cubic ZrTaMnFe (#216)
functional: r2SCAN
E$_{form}$: 0.01 eV atom⁻¹

Ba2ZnSnSe5 (Cmc21)
functional: r²SCAN+rVV10
E$_{form}$: -1.39 eV atom⁻¹

monoclinic NaNpF$_5$ (#15)
functional: r2SCAN
E$_{form}$: -3.66 eV atom⁻¹

hexagonal YbCu$_5$
functional: r2SCAN
E$_{form}$: -0.17 eV atom⁻¹

HfMn2 (P63/mmc)
functional: r2SCAN
E$_{form}$: -0.19 eV atom⁻¹
measured: formation enthalpy = -61 kJ/mol (give or take 0.021, by direct synthesis calorimetry)

tetragonal Nb$_2$MoIr (#123)
functional: r2SCAN
E$_{form}$: -0.33 eV atom⁻¹

monoclinic Hg$_2$SiF$_8$ (#12)
functional: r2SCAN
E$_{form}$: -2.40 eV atom⁻¹

tetragonal SrIr$_2$Al$_2$ (#139)
functional: r2SCAN
E$_{form}$: -0.75 eV atom⁻¹